When tetragonal KMgBi (P4/nmm) (4 GPa) is calculated with LDA (VWN)+SOC, the theoretical direct band gap is 0.187 eV. As measured, KMgBi (P4/nmm) at ambient pressure has a band gap of 0.02 eV (single crystal, 5.2 K, scanning tunnelling spectroscopy).
When monoclinic Ag₂B₂TeS₂Se (C2) (+2.4% (001) biaxial strain) is calculated with RS-DDH, the theoretical direct band gap is 2.214 eV.
When tetragonal GeSiC₂ (P4̄m2) (+2.4% (001) biaxial strain, out-of-plane dimension fixed) is calculated with WC, the theoretical direct band gap is 1.733 eV.
When GaAl2P2As (I-4m2) (+3% uniaxial strain along [110]) is calculated with r²SCAN, the theoretical direct band gap is 1.877 eV.